Simulation summary

- Mg₆CoNi₂ in P2, (001)-plane biaxial strain: +1%: PBEsol volume 16.8 Å³ per atom
- BaCdOS in Cmcm: PBEsol (remark: without LO-TO splitting) highest zone-center phonon frequency 551 cm⁻¹
- LuYNi₄Si₄ in C2/m: r2SCAN calculated band gap 0.00 eV
- AlB₃P₄ in C2/m: PET-OMat-S (machine-learned potential) (remark: doubtful: it includes the strain energy of another functional's geometry) formation energy 0.04 eV per atom
- WCrO₄ in P4̄2₁m, (110)-plane biaxial strain: +3%: PBE net magnetic moment 0.00 μB per atom
- BST50 in P4/mmm, (001)-plane biaxial strain: +1.5%: PBE (remark: doubtful) hole mass (harmonic mean over directions) 1.149 m_e
- anti-CdCl2-type Cs2O in R-3m: HSE06 calculated smallest direct gap 2.525 eV [expt.: smallest direct gap 2.2 eV (powder, 4.2 K, optical absorption)]
- K2NiF4-type Rb₂MgF₄ in I4/mmm, lattice parameters set to Rb₂MnF₄ values: PBE (remark: doubtful) hole mass (harmonic mean over directions) 4.870 m_e
- HfSnO4 in I41/a: PBEsol density 8.882 g/cm³, mean distance to the nearest neighbour 2.011 Å, lattice constant a 5.068 Å, lattice constant c 10.51 Å, mean distance from the Sn site to its 4 nearest neighbours 1.989 Å
- NaCl-type strontium selenide: PBE0@PBE calculated band gap 3.86 eV [expt.: band gap 3.81 eV (NaCl type, single crystal, 2 K, indirect, X conduction band to Gamma valence band)]
- SnZnS₂ in Pm, -1% [100] uniaxial strain: r2SCAN+rVV10 volume 25.3 Å³ per atom
- RuCoSi3 in P-4c2: PBE net magnetic moment 0.00 μB per atom